rVV10 gives a (0001)-oriented surface of β-silicon nitride in P6$_3$/m, hexagonal (7.3 Å thick film) a calculated direct band gap of 1.886 eV. In the lab, bulk Si3N4 (c (cubic), Fd-3m) shows a band gap of 4.8 eV.
DFT (PBEsol) gives a neutral N-on-C antisite in Nb5C2N3 in P-6m2 (40-atom cell) an average outward relaxation of the first-neighbor shell around the defect of 0.002 angstrom and a maximum host-atom displacement of 0.015 angstrom.
DFT (PBE) predicts that a (110)-oriented surface of zinc-blende tin carbide in F$\bar{4}$3m, cubic (H-passivated thin film, t = 3.6 Å) has an ionisation energy of 5.02 eV.
DFT-LDA predicts that a sheet of SnPtS4 has an electron affinity χ of 5.15 eV.
RPBE gives the (001) surface of fcc La in Fm-3m (10.3 Å film) a mean density of states in a window of roughly ±0.2 eV centred on E$_F$ of 1.699 states/eV per atom.
r2SCAN meta-GGA gives a (100)-oriented surface of TlSe-type thallium indium disulfide (7.7 Å thick film) a surface energy of 0.21 J/m2.
DFT-LDA predicts that rock-salt niobium carbide in Fm$\bar{3}$m, cubic has a volume of 10.8 Å³ per atom. In the lab, it shows a volume of 11.16 Å³/atom (diffraction).
DFT (PBEsol) gives a (001)-oriented surface of PbCl2-type strontium fluoride (14.8 Å thick film) a mean nearest-neighbour distance of 2.418 angstrom, a separation of the film's two opposite outermost atomic planes of 13.48 angstrom and a minimum interatomic distance of 2.373 angstrom.
DFT (PBEsol) gives layered hexagonal AlN in P63/mmc a calculated band-gap energy of 3.34 eV. Experiment gives AlN (wurtzite, P63mc) a band gap of 6.23 eV (direct).
DFT (PBEsol) gives Cu$_{Ni}$ in MnNiF$_4$ in Cmmm, orthorhombic (substitution level 1/4) a net magnetic moment of the simulation cell (spin only) of 13 μ_B and a largest single-site spin moment (m$_{max}$) of 3.965 μ_B.
DFT (PBEsol) predicts that boron subphosphide (B$_6$P) in R$\bar{3}$m, rhombohedral has an orientationally averaged electronic relative permittivity ε$_r$,∞ of 7.626, a long-wavelength refractive index n$_∞$ averaged over polarisation directions of 2.761 and a linear birefringence (e-ray index minus o-ray index) of 0.001. Experiment gives it a refractive index of 2.8 (at 589 nm, in the basal plane, 300 K).
r2SCAN meta-GGA gives the (111) surface of α′-Ag3In in Pm-3m (9.6 Å film) (remark: doubtful: it includes the strain energy of another functional's geometry) a surface energy of 0.69 J/m2.
PET-OMat-S (machine-learned potential) gives In3Ga3P5Sb in Pm an aggregate shear-wave velocity V$_S$ of 2.700 km s⁻¹ and an elastic Debye temperature θ$_D$ of 305.5 K.
DFT (PBE) gives body-centered cubic lead a mean density of states in a window of roughly ±0.4 eV centred on E$_F$ of 0.566 states/eV per atom.
PBE+D3 gives a (10$\bar{1}$0)-oriented surface of Ga$_3$Al$_3$As$_2$PSb$_3$ in P31m, trigonal (6.3 Å thick film) a calculated direct band gap of 0.822 eV.
rev-vdW-DF2 predicts that a 2D sheet of beryllium chloride (BeCl$_2$) in P$\bar{3}$m1, trigonal (1 ML) has an electron affinity χ of 1.89 eV.
DFT (PBEsol) gives the (010) surface of HgP4 in P21/c (7.8 Å film) a surface energy of 0.71 J/m2.
DFT (PBE) gives Nb$_3$Te$_4$ in P6$_3$/m, hexagonal a cell parameter a of 10.79 angstrom, a cell length c of 3.636 angstrom, a theoretical density of 7.148 g/cm³, a mean nearest-neighbour distance of 2.802 angstrom and a minimum interatomic distance of 2.786 angstrom. In experiments on it, a = 10.671, c = 3.647 Å.
DFT (PBE) gives a (110)-oriented surface of aluminum arsenide (AlAs) (8.1 Å thick film) an ionisation energy of 5.36 eV. As measured, AlAs (F-43m) has an ionisation energy of 6 eV.
r2SCAN+rVV10 predicts that a (001)-oriented surface of TiVSi$_4$ in P2/c, monoclinic (4.1 Å thick film) has a WF of 3.90 eV.
r2SCAN meta-GGA gives a 2D sheet of gallium telluride (GaTe) a cell parameter a of 4.086 angstrom, a mean nearest-neighbour distance of 2.554 angstrom, a vertical height h between the lowest and highest atoms of 4.951 angstrom and an average distance between Ga and its 4 nearest neighbours of 2.614 angstrom.
r2SCAN meta-GGA gives the (010) surface of SnPb2Mg3Se6 in C2/m (12.4 Å film) an electron affinity χ of 3.26 eV.
r2SCAN meta-GGA predicts that Mg$_{10}$AlIn$_3$ in Cm, monoclinic (remark: doubtful: it includes the strain energy of another functional's geometry) has an enthalpy of formation of -0.08 eV/atom.
r2SCAN meta-GGA gives a neutral Ni vacancy in CoNiSi4 in P4/mmm (24-atom cell) an average outward relaxation of the first-neighbor shell around the defect of -0.052 angstrom and a maximum host-atom displacement of 0.053 angstrom.